Simulation summary

As measured, COS (R3m) has a refractive index of 1.574 (film, at 670 nm, 50 K, two-angle laser interferometry). According to r2SCAN+rVV10 shifted to the HSE06 gap, COS (space group R3m) has a refractive index n (λ → ∞) of 1.76, a high-frequency relative permittivity of 3.09, an index of refraction at 589 nm of 1.80, a zero-frequency electronic birefringence Δn(0) of 0.681, a Δn(589 nm) of 0.745 and an Abbe number of 26.
According to r2SCAN, Zr6SnN (space group R-3) has a rigidity modulus of 56.7 GPa, a Young's modulus of 147 GPa, a Poisson's ratio (μ) of 0.29, a ρ of 6.86 g/cm³, a modulus of hydrostatic compression of 118 GPa and a universal elastic anisotropy index of 0.24.
According to HSE06, CsCl2F (space group P4/mmm) has a calculated Eg^dir of 4.15 eV and a calculated E_gap with SO coupling of 4.09 eV.
According to r2SCAN+rVV10 shifted to the HSE06 gap, K5AuO2Br2 (space group Pbam) has an absorption threshold for vertical transitions at α = 1 μm⁻¹ of 3.92 eV, a calculated E_onset − Eg of 0.49 eV, an absorption threshold for vertical transitions at α = 10 μm⁻¹ of 4.74 eV, a direct absorption coefficient at 589 nm of 0.00 per μm and an ideal solar cell efficiency for a 0.5 μm thick absorber with direct absorption only of 0.3 %.
According to r2SCAN+U+rVV10, Br5 Ca1 Fe1 K1 (space group C2/c) has a mean atomic volume of 33.2 Å^3/atom.
According to r2SCAN+U+rVV10, Cl3 Hg1 V1 (space group P-1) has a plasma frequency of 2.35 eV, an rms Fermi velocity ⟨v_F²⟩^(1/2) of 3.45 ×10⁵ m/s, an electrical resistivity times electron MFP of 54.0 ×10⁻¹⁶ Ω m², an ωp,min of 0.31 eV, a Drude plasma energy (maximum over directions) of 4.01 eV and a figure of merit ρλ along the optimal transport axis of 20.7 ×10⁻¹⁶ Ω m².
At the r2SCAN level, Y2CoIrZn (space group Imm2) shows a magnetization M of 0.00 μ_B/atom.
According to r2SCAN+U, Cr1 O12 Rb2 U3 (space group R-3m) has a chromium site moment of 1.70 Bohr magnetons.